Computed values

Ag2CdSnSSe3 in Cm by DFT-LDA => volume 25.6 Å³ per atom
In5GaSb6 in P-4m2 by GGA-PBEsol => volume 33.7 Å³ per atom
BSiPN4 in R3, +1.5% biaxial strain parallel to (10-10) by r2SCAN+D4 => volume 11.9 Å³ per atom
Li2AgF3 in Immm by PET-MAD-S 1.6 (machine-learned potential) => volume 10.9 Å³ per atom
Li2GeSTe2 in P3m1 by PET-OMat-S (machine-learned potential) => volume 22.1 Å³ per atom
NaSrCdBi in F-43m by DFT-LDA => volume 28.4 Å³ per atom
Ru2Pd4NiPtGe4 in I-42m by HSE => volume 15.0 Å³ per atom
Sr2CuSi in R3m by r²SCAN => volume 32.1 Å³ per atom
CrC4 in P4/mnc by HSE (remark: doubtful) => volume 9.7 Å³ per atom
Cd3ZnTe3S in Pmm2, uniaxial strain ∥ [001]: +2% by PET-OMat-S (machine-learned potential) => volume 31.9 Å³ per atom
SrPtNi in Imma by HISS+SOC => volume 18.1 Å³ per atom
Sr5CaAg4Hg2 in C2/m by GGA-PBEsol => volume 28.2 Å³ per atom
InSbS3 in C2/m, -1% biaxial strain parallel to (100) by PET-MAD-S 1.6+D3(BJ) (machine-learned potential) => volume 23.8 Å³ per atom
CdSnSiO5 in C2/c, -2.4% uniaxial strain along [001] by GGA-PBEsol => volume 12.0 Å³ per atom
In3GaAs3Sb in Pm, uniaxial strain ∥ [001]: +1.5% by PET-OMat-S (machine-learned potential) => volume 30.0 Å³ per atom
CuGaSe2 in P3m1 by optB88-vdW => volume 23.0 Å³ per atom [expt.: CuGaSe2 (I-42d): volume = 21.76 Å³/atom (293 K, diffraction)]
CsKPdBr4 in I-4m2 by r2SCAN-L => volume 38.4 Å³ per atom
TiNi2Si2 in I4/mmm, at 10 gigapascals by r2SCAN-L => volume 12.2 Å³ per atom
Sn3PO4F3 in R3 by vdW-DF2 => volume 18.8 Å³ per atom [expt.: volume = 17.34 Å³/atom (diffraction)]
Cu2NiSiS3Te in Cm by PET-OMat-S (machine-learned potential) => volume 19.0 Å³ per atom
CuIn3As2Se2 in P-4m2 by r²SCAN => volume 26.6 Å³ per atom
ZrPt2SSe5 in P3m1, +0.75% uniaxial strain along [0001] by HSE06+D3(BJ) => volume 20.4 Å³ per atom
Sr2ThLi2S5 in C2/m by r²SCAN => volume 23.3 Å³ per atom
PbSn2ZnS4 in Cm by r2SCAN+rVV10+SOC => volume 24.9 Å³ per atom